Calculated properties

Task: estimate the HSE06 hybrid DFT result for the Pt-Cu-Zn compound PtCu2Zn3 [P4/mmm, no. 123] (at the lattice parameters of PtAu2Zn3) (remark: without LO-TO splitting).
Answer: top optical phonon 160 cm⁻¹

Q: What does DFT-LDA give for lithium magnesium mercury antimonide (LiMgHgSb) [F-43m, no. 216]?
A: The calculated smallest direct gap is 0.171 eV.

Q: What does r2SCAN+rVV10 give for silver manganese tin selenide (Ag2MnSnSe4) [I-42m, no. 121]?
A: The net moment is 0.62 μB per atom.

Task: estimate the r2SCAN meta-GGA result for barium titanium sulfide [R-3c, no. 167].
Answer: volume 22.4 Å³ per atom
In the lab, BaTiS3 (P63/mmc) shows a volume of 22.92 Å³/atom (diffraction).

Task: estimate the vdW-DF3-opt2 result for Be8Se7O [P3m1, no. 156].
Answer: volume 15.6 Å³ per atom

Q: What does optB86b-vdW give for the Cd-Pt-Li compound Cd3Pt4Li [I4/mmm, no. 139] (remark: doubtful: it includes the strain energy of another functional's geometry)?
A: The energy of formation is -0.36 eV per atom.

Task: estimate the HSE06 hybrid DFT result for the Lu-Co-Ni compound Lu3CoNi2 [P4/mmm, no. 123].
Answer: density of states within about 0.4 eV of the Fermi level 0.413 states/eV per atom, spin polarisation near the Fermi level 24.74 % and largest spin moment on one atom 1.571 μB

Task: estimate the r2SCAN+rVV10 result for lanthanum cobalt germanide (LaCo2Ge2) [I4/mmm, no. 139].
Answer: calculated band gap 0.00 eV

Q: What does DFT (PBEsol) give for CsBrF6 [R-3m] (on the lattice of CsClF6) (remark: without LO-TO splitting)?
A: The top optical phonon is 558 cm⁻¹.
Experimentally, unstrained CsBrF6 (R-3) has a highest zone-centre phonon of 562 cm⁻¹ (powder, Raman).

Task: estimate the r2SCAN meta-GGA result for ordered Ga0.5Al0.5Sb [P2/m, no. 10] (remark: without LO-TO splitting).
Answer: top optical phonon 386 cm⁻¹

Q: What does DFT (PBEsol) give for gallium arsenide [C2/m, no. 12] (remark: doubtful: the gap is so narrow that the bands may be crossed or inverted)?
A: The calculated band gap is 0.12 eV.
Measurements on GaAs (phase not stated) find a band gap of 1.43 eV (low-temperature grown).

Task: estimate the DFT (PBEsol) result for LaSc3S4 [Pm-3m] (+0.75% biaxial strain in the (001) plane).
Answer: volume 19.7 Å³ per atom

Q: What does DFT (PBEsol) give for the Nb-Mo-W-Pt compound Nb6Mo2WPt3 [Immm, no. 71]?
A: The volume is 16.4 Å³ per atom.

Task: estimate the r2SCAN meta-GGA result for ordered MoGe0.5Si1.5 [Cm, no. 8].
Answer: resistivity at 300 K 17.7 μΩ cm

Task: estimate the HLE17 result for Mg6SSe5 [C2/m, no. 12] (remark: doubtful).
Answer: hole mass (harmonic mean over directions) 0.485 m_e

Q: What does r2SCAN meta-GGA give for titanium vanadium boride (Ti2VB2) [P4/mbm, no. 127]?
A: The lattice constant a is 5.925 Å, the lattice constant c is 3.155 Å, the density is 5.046 g/cm³ and the mean distance to the nearest neighbour is 2.148 Å.

Q: What does MS0 give for Sc2SSe2 [Immm, no. 71]?
A: The energy of formation is -1.92 eV per atom.

Q: What does DFT (PBEsol) give for the Cu-Zn-Al compound Cu3Zn2Al [Cmmm, no. 65] (remark: without LO-TO splitting)?
A: The top optical phonon is 305 cm⁻¹.

Q: What does PET-OMat-S+D3(BJ) (machine-learned potential) give for Te4AsP3I4 [P3m1, no. 156]?
A: The energy of formation is -0.15 eV per atom.

Q: What does RPA@r2SCAN give for Zr3C2N [P-3m1, no. 164]?
A: The energy of formation is -1.34 eV per atom.

Q: What does MACE-MPA-0 (machine-learned potential) give for CaCuO2 [C2/m] (on the lattice of CaAuO2)?
A: The highest zone-centre vibration of the computed cell is 547.7 cm⁻¹.

Q: What does DD-PBE0 give for MgGa2TiO6 [R3] (on the lattice of MgAl2TiO6)?
A: The calculated band gap is 5.95 eV.

Task: estimate the PET-OMat-S (machine-learned potential) result for NaLiLaScTe4 [P2/m, no. 10].
Answer: elastic Debye temperature 194.9 K

Task: estimate the DFT (PBEsol) result for strontium metavanadate [C2/m, no. 12].
Answer: static permittivity 24.5

Task: estimate the PET-OMAD-S (machine-learned potential) result for PbGe2Si5 [I-42m, no. 121].
Answer: shear modulus (Hill average) 37.91 GPa, Young's modulus (Hill average) 96.47 GPa, elastic constant C11 106.5 GPa, elastic constant C12 50.84 GPa, elastic constant C13 53.96 GPa and elastic constant C33 104.6 GPa

Q: What does DFT-LDA give for the Mn-Fe-Ga compound MnFe2Ga3 [Cmmm, no. 65]?
A: The density of states within about 0.4 eV of the Fermi level is 0.788 states/eV per atom and the largest spin moment on one atom is 2.530 μB.

Task: estimate the M06-SX result for Sb2S [P4/nmm, no. 129].
Answer: calculated band gap 0.00 eV

Q: What does HSE06 hybrid DFT give for lanthanum thallium selenide (LaTlSe2) [R-3m, no. 166]?
A: The calculated smallest direct gap is 2.757 eV.

Task: estimate the rigid-ion Morse (force field) result for K2NiF4-type Ca2SiO4 [I4/mmm] (+2% biaxial strain in the (100) plane).
Answer: energy relative to the unstrained cell 6.057 meV/atom and mean in-plane stress, positive in tension 4.322 GPa

Task: estimate the N12 result for BaSr3Ni4Si4 [I4mm] (at 3 GPa).
Answer: density of states within about 0.4 eV of the Fermi level 0.684 states/eV per atom

Task: estimate the HSE06 hybrid DFT result for the Mg-In compound MgIn8 [I4/mmm, no. 139].
Answer: volume 25.9 Å³ per atom

Q: What does r2SCAN meta-GGA give for gallium nitride [R3m, no. 160] (ε_biax = -0.8% in the (0001) plane)?
A: The volume is 11.2 Å³ per atom.
When unstrained GaN (P63mc) is measured, the volume is 11.52 Å³/atom (diffraction).